Calculated properties

BiCo₅Ti (P3) | the learned potential PET-OMATPES, at its own relaxed structure and not DFT's | volume after relaxation with a machine learning potential: 14.28 Å3/atom | formation energy from a machine learning potential at its own optimized geometries: 0.017 eV per atom | machine-learned force field energy above the hull of competing phases at MLFF-optimised geometries: 138 meV atom⁻¹
BeCu₂GeO₄ (P4₂/mcm) | the learned potential PET-MAD, at its own relaxed structure and not DFT's | volume after relaxation with a machine learning potential: 11.28 Å3/atom | formation energy from a machine learning potential at its own optimized geometries: -1.529 eV per atom | machine-learned force field energy above the hull of competing phases at MLFF-optimised geometries: 93 meV atom⁻¹
SnMn₂SiO₆ (Pnma) | the learned potential PET-OMATPES, at its own relaxed structure and not DFT's | volume after relaxation with a machine learning potential: 12.02 Å3/atom | formation energy from a machine learning potential at its own optimized geometries: -2.198 eV per atom | machine-learned force field energy above the hull of competing phases at MLFF-optimised geometries: 65 meV atom⁻¹
Sr2TiSiO6 (P-1) | the learned potential PET-MAD, at its own relaxed structure and not DFT's | volume after relaxation with a machine learning potential: 13.50 Å3/atom | formation energy from a machine learning potential at its own optimized geometries: -3.279 eV per atom | machine-learned force field energy above the hull of competing phases at MLFF-optimised geometries: 101 meV atom⁻¹
Mo₃YN₆ (P6₃/mcm) | the learned potential PET-MAD, at its own relaxed structure and not DFT's | volume after relaxation with a machine learning potential: 12.58 Å3/atom | formation energy from a machine learning potential at its own optimized geometries: -0.810 eV per atom | machine-learned force field energy above the hull of competing phases at MLFF-optimised geometries: -7 meV atom⁻¹
Al₂Mo (Pnma) | the learned potential PET-MAD, at its own relaxed structure and not DFT's | volume after relaxation with a machine learning potential: 15.03 Å3/atom | formation energy from a machine learning potential at its own optimized geometries: -0.237 eV per atom | machine-learned force field energy above the hull of competing phases at MLFF-optimised geometries: 115 meV atom⁻¹
PtCuSe₂ (F4̄3m) | the learned potential PET-MAD, at its own relaxed structure and not DFT's | volume after relaxation with a machine learning potential: 19.23 Å3/atom | formation energy from a machine learning potential at its own optimized geometries: -0.089 eV per atom | machine-learned force field energy above the hull of competing phases at MLFF-optimised geometries: 269 meV atom⁻¹
AgV₂La (Pmma) | the learned potential PET-OMATPES, at its own relaxed structure and not DFT's | volume after relaxation with a machine learning potential: 20.99 Å3/atom | formation energy from a machine learning potential at its own optimized geometries: -0.093 eV per atom | machine-learned force field energy above the hull of competing phases at MLFF-optimised geometries: 46 meV atom⁻¹
Ga (P4₂/mmc) | the learned potential PET-MAD, at its own relaxed structure and not DFT's | volume after relaxation with a machine learning potential: 22.67 Å3/atom | formation energy from a machine learning potential at its own optimized geometries: 0.064 eV per atom | machine-learned force field energy above the hull of competing phases at MLFF-optimised geometries: 64 meV atom⁻¹ [measured: Ga (Cmcm): volume = 18.63 Å³/atom (220 K, diffraction)]
Ru₂PdO₄ (Pnma) | the learned potential PET-MAD, at its own relaxed structure and not DFT's | volume after relaxation with a machine learning potential: 10.72 Å3/atom | formation energy from a machine learning potential at its own optimized geometries: -0.665 eV per atom | machine-learned force field energy above the hull of competing phases at MLFF-optimised geometries: 348 meV atom⁻¹
Y₂Si₅ (C2/m) | the learned potential PET-MAD, at its own relaxed structure and not DFT's | volume after relaxation with a machine learning potential: 19.09 Å3/atom | formation energy from a machine learning potential at its own optimized geometries: -0.371 eV per atom | machine-learned force field energy above the hull of competing phases at MLFF-optimised geometries: 182 meV atom⁻¹
Ga₂MgGeN₄ (I4/mmm) | the learned potential PET-MAD, at its own relaxed structure and not DFT's | volume after relaxation with a machine learning potential: 9.39 Å3/atom | formation energy from a machine learning potential at its own optimized geometries: -0.285 eV per atom | machine-learned force field energy above the hull of competing phases at MLFF-optimised geometries: 408 meV atom⁻¹